{"formula": "BiAgMg", "sg": "P4/nmm, no. 129", "case": "(001) surface plane, film thickness 13.7 Å", "xc": "LDA", "computed E_g [eV]": 0.0}
{"formula": "Ni4CoFe5", "case": "thin (110)-oriented layer, film thickness ca. 8 Å, Miller indices {310} in the underlying tetragonal lattice, Pt substitution at the outermost Fe positions", "xc": "HSE06", "computed E_g [eV]": 0.0}
{"formula": "Y5CuGa4", "sg": "P4/mmm", "xc": "PBEsol", "computed E_g [eV]": 0.0}
{"formula": "TiTaSn", "case": "(001) film, about 7 Å thick, with Sb for the outermost Sn", "xc": "HISS", "computed E_g [eV]": 0.0}
{"formula": "Ni4Pd3Co", "sg": "I4/mmm, no. 139", "case": "(100) surface plane, film thickness 7.4 Å", "xc": "r2SCAN", "computed E_g [eV]": 0.0}
{"formula": "ZrPdNiSn", "sg": "F-43m", "case": "(110) surface, 4.5 Å film", "xc": "LDA", "computed E_g [eV]": 0.0}
{"formula": "LaY3Ru4Pb4Si4", "sg": "Cm", "xc": "HSEsol", "computed E_g [eV]": 0.0}
{"formula": "RuTa2", "sg": "I4/mmm, no. 139", "case": "(001) surface plane, film thickness 4.8 Å", "xc": "HISS+SOC", "computed E_g [eV]": 0.0}
{"formula": "Ru", "sg": "Fm-3m", "case": "(110) surface, 4.0 Å film", "xc": "AM05", "computed E_g [eV]": 0.0, "experiment": "bulk Ru (P63/mmc): band gap = 0 eV (a metal, no gap)"}
{"formula": "SrLiP", "sg": "P-6m2, no. 187", "case": "(11-20) surface plane, film thickness 6.4 Å", "xc": "HISS", "computed E_g [eV]": 0.8}
{"formula": "PtNaCsAs2", "sg": "Cmcm, no. 63", "case": "(100) surface plane, film thickness 13.6 Å", "xc": "HISS", "computed E_g [eV]": 1.5}
{"formula": "ordered Hf2Sn0.5Ge0.5", "sg": "P4/mcc, no. 124", "xc": "optPBE-vdW", "computed E_g [eV]": 0.0}
{"formula": "InTi2", "sg": "P63/mmc, no. 194", "xc": "MGGAC", "computed E_g [eV]": 0.0}
{"formula": "NiCoIn2Sb2", "case": "thin (11-20)-oriented layer, t_film ≈ 9 Å, surface ∥ parent {110}_cubic, outermost Co → Cu", "xc": "WC", "computed E_g [eV]": 0.0}
{"formula": "GaIrY", "sg": "Pnma, no. 62", "case": "(001) surface plane, film thickness 11.5 Å", "xc": "HSE03", "computed E_g [eV]": 0.0}
{"formula": "Bi2AuPd3Sb6", "sg": "R-3, no. 148", "case": "(0001) surface plane, film thickness 3.7 Å", "xc": "HSE06", "computed E_g [eV]": 0.0}
{"formula": "EuI2", "sg": "Pbca", "case": "(001) surface, 8.1 Å film", "xc": "PBEsol", "computed E_g [eV]": 0.8}
{"formula": "CdO", "sg": "Pm-3n", "case": "(111) surface, 7.2 Å film", "xc": "LDA", "computed E_g [eV]": 1.0, "experiment": "bulk CdO (Fm-3m): optical gap = 2.5 eV (direct)"}
{"formula": "Zn5Ni2La", "sg": "Immm, no. 71", "case": "(010) surface plane, film thickness 10.8 Å", "xc": "r2SCAN", "computed E_g [eV]": 0.0}
{"formula": "Ba2In3Bi2", "sg": "C2/m", "xc": "HSE12s", "computed E_g [eV]": 0.0}
{"formula": "KLiRhF6", "sg": "P312", "xc": "HSE06", "remark": "doubtful: the run may have ended in a false, metastable or unconverged electronic or spin state", "computed E_g [eV]": 0.0}
{"formula": "MoV6", "sg": "C2/m, no. 12", "case": "(100) surface plane, film thickness 17.8 Å", "xc": "HSE06", "computed E_g [eV]": 0.0}
{"formula": "InSb2Se", "sg": "P-1, no. 2", "case": "(010) surface plane, film thickness 13.9 Å", "xc": "HSE06", "computed E_g [eV]": 1.3}
{"formula": "BiCuCa", "sg": "F-43m, no. 216", "case": "(110) surface plane, film thickness 4.7 Å", "xc": "HSE06", "computed E_g [eV]": 0.3}